Compound	Space group	System	Method	Remark	Volume per atom [Å^3/atom]	expt.
A15 Ti3Ir	-	ε_[001] = -1%, uniaxial	r2SCAN	-	16	unstrained Ti3Ir (Pm-3n): volume = 15.64 Å³/atom (diffraction)
Co2Pt2Cu3	C2/m	+0.75% biaxial strain in the (001) plane	MACE-MPA-0 (machine-learned potential)	-	13	-
MoNiCuAl	P4mm	-	AM05	-	13	-
Ga4AlAs3Sb2	Imm2	at 1 GPa	r2SCAN	-	25	-
CsSbTe2	R3m	-	LDA	-	37	-
CrCo5	P4/mmm	-	MACE-MPA-0 (machine-learned potential)	-	11	-
Pb2Zr3O8	C2/m	-	SevenNet-l3i5 (machine-learned potential)	-	16	-
Sc2IrCoGa4	Amm2	+1% biaxial strain parallel to (001)	PBEsol	-	16	-
Fe2Al3Si	Fd-3m	-	HISS	-	12	-
PbGe3Te4	Pm-3m	-	vdW-DF2	-	34	-
RhSn2	Fm-3m	-	vdW-DF-C09	-	22	RhSn2 (I4/mcm): volume = 19.25 Å³/atom (diffraction)
Zr4S2Se5Te	P3m1	-1.5% biaxial strain in the (0001) plane	rev-vdW-DF2	-	24	-
AgTlVF6	F-43m	-	PET-OMat-S (machine-learned potential)	-	18	-
naphthalene (C10H8)	-	at 1 GPa	MACE-MPA-0+D3(BJ) (machine-learned potential)	doubtful: it relaxed to a cell whose proportions differ from the given one's by over 8%	9	C10H8 (P21/c) at ambient pressure: volume = 10.22 Å³/atom (173 K, diffraction)
Sc2Zn3Si	Fmmm	-	PBEsol	-	16	-
Co2Al2Si	P-3m1	-	PBEsol	-	13	-
Pb2Sn2HgS5	Cm	Cm ordered phase, 14% dissimilar pairs	SevenNet-0 (machine-learned potential)	-	27	-
MgSc4Al5	P4/mmm	-	PBEsol	-	19	-
K3AlF6	Fm-3m	+1% biaxial strain in the (001) plane	r2SCAN	-	16	-
LiNbFeSn	F-43m	+0.5% biaxial strain parallel to (001)	r2SCAN	-	14	-
Cu2SiSe3	Cc	-	r2SCAN	-	21	-
Mo2WN	P6_3/mmc	-	PBEsol	-	13	-
LaAlSe3	Pm-3m	-	r²SCAN+D3(BJ)	-	23	-
Ni2SSe	P-4m2	-	r2SCAN	-	17	-